compound & space group & system & method & remark & result & measured \\
\hline
CoGe$_{2}$NiSi$_{4}$ & Pm & - & PBE & - & volumetric mass density 5.009 g/cm^3; nearest-neighbor distance averaged over all atoms 2.327 Å; cell parameter a 4.891 Å; b-axis lattice constant 3.795 Å; length of lattice vector c 6.716 Å; β (conventional cell) 93.69 ° & - \\
Cd3Sn3SSe5 & P3m1 & - & PBE & - & volumetric mass density 4.711 g/cm^3; nearest-neighbor distance averaged over all atoms 2.728 Å; cell parameter a 4.309 Å; length of lattice vector c 24.56 Å; average distance from the Sn site to its 4 nearest neighbors 2.938 Å & - \\
Fe$_{16}$Si$_{7}$Zr$_{6}$ & Fm$\bar{3}$m & - & PBE & - & cell parameter a 11.44 Å & a = 11.53 Å (polycrystal, X-ray powder diffraction) \\
Co$_{2}$Pd$_{3}$Si$_{10}$ & I4/mmm & +0.8% equibiaxial strain in (001) & PBEsol & - & electronic density of states near the Fermi level (within about 0.4 eV) 0.254 states/eV per atom; E$_{strain}$ 0.514 meV/atom; avg. in-plane stress (+ = tension) 0.844 GPa & - \\
Br$_{6}$CsPb$_{2}$Rb & P4/mmm & - & LAK & - & directional harmonic mean hole mass ⟨1/m$_{h}$*⟩⁻¹ 0.215 m0 & - \\
AlB$_{2}$N$_{3}$ & Amm2 & 2 GPa & HSE06@PBE & - & computed lowest direct band-gap energy E$_{dir}$ 3.809 eV & - \\
AsGa & P6$_{3}$mc & same cell size and shape as InAs & r2SCAN+D3(BJ)-ATM & without LO-TO splitting & highest phonon wavenumber at q = 0 (without LO–TO splitting) 202 cm^-1 & unstrained AsGa (F-43m): highest zone-centre phonon 267.5 cm⁻¹ (zone-centre TO phonon) \\
N$_{3}$TaTiW & P$\bar{6}$2m & - & MACE-MPA-0 (machine-learned potential) & - & bulk modulus 282 GPa & - \\
B$_{2}$BaC$_{6}$ & Amm2 & - & PBE & - & volumetric mass density 3.124 g/cm^3; nearest-neighbor distance averaged over all atoms 1.633 Å; cell parameter a 5.236 Å; b-axis lattice constant 5.188 Å; length of lattice vector c 9.041 Å; average distance from the Ba site to its 12 nearest neighbors 3.035 Å & - \\
NiCu2Al2 & R3m & - & SevenNet-l3i5 (machine-learned potential) & - & elastic constant C$_{44}$ 42.44 GPa; Poisson's ratio (Voigt–Reuss–Hill average) 0.360; longitudinal wave speed c$_{L}$ in a polycrystal 5.841 km s⁻¹; shear sound speed (polycrystalline) 2.730 km s⁻¹; Debye temperature (elastic) 391.4 K & - \\
CuLi$_{2}$P & Fm$\bar{3}$m & - & PBE & - & V/N 12.7 A^3/atom & CuLi2P (P-3m1): volume 13.68 Å³/atom (diffraction) \\
La2YLuO6 & P3m1 & +1% uniaxial strain along [11-20] & CHGNet 0.3.0 (machine-learned potential) & - & E$_{strain}$ 0.082 meV/atom; uniaxial stress (tension positive) 0.082 GPa & - \\
LiN$_{3}$Ti$_{2}$ & Cmcm & - & LDA & - & V/N 10.7 A^3/atom & - \\
CuPt-ordered GaInSb$_{2}$ & - & - & LDA & - & energy per atom referenced to the P$\bar{4}$m2 atomic arrangement 6.478 meV/atom & - \\
CdS$_{2}$Zn & P3m1 & -1.5% equibiaxial strain in (0001) & LDA & - & computed lowest direct band-gap energy E$_{dir}$ 1.166 eV & - \\
PtMoSe2Te2 & P3m1 & - & HSE06 & - & computed bandgap energy 0.00 eV & - \\
CGeOSn & R3m & - & PBEsol & - & ΔE$_{f}$ -0.01 eV/atom & - \\
BiLiO$_{3}$ & R$\bar{3}$c & - & MACE-MPA-0 (machine-learned potential) & - & shear modulus (VRH average) 50.52 GPa; modulus of elasticity (Hill average) 130.6 GPa; elastic constant C$_{11}$ 180.1 GPa; elastic constant C$_{12}$ 76.57 GPa; elastic constant C$_{13}$ 70.43 GPa; elastic constant C$_{33}$ 153.0 GPa & - \\
RbSn2PCl6 & P4/mmm & +1.2% biaxial strain in the (100) plane & PBE+D3(BJ) & - & electronic density of states near the Fermi level (within about 0.2 eV) 1.439 states/eV per atom & - \\
O$_{3}$Y$_{2}$ & R$\bar{3}$c & - & PET-OMat-S (machine-learned potential) & - & V/N 14.8 A^3/atom & O3Y2 (Ia-3): volume 15.07 Å³/atom (298 K, diffraction) \\
monoclinic NaOH & P21/m & +1% biaxial strain in the (001) plane & PBEsol & - & electron effective mass m* 0.46 m0 & - \\
MgO$_{4}$Zn$_{3}$ & R3m & +3% [1$\bar{1}$00] uniaxial strain & rigid-ion Morse (force field) & - & V/N 11.8 A^3/atom & - \\
Mn$_{2}$Ni$_{9}$Pt & P4/mmm & - & MACE-MPA-0 (machine-learned potential) & without LO-TO splitting & highest phonon wavenumber at q = 0 (without LO–TO splitting) 254 cm^-1 & - \\
GeO$_{4}$Si & Pmn2$_{1}$ & - & rigid-ion Morse (force field) & without LO-TO splitting & highest phonon wavenumber at q = 0 (without LO–TO splitting) 1003 cm^-1 & - \\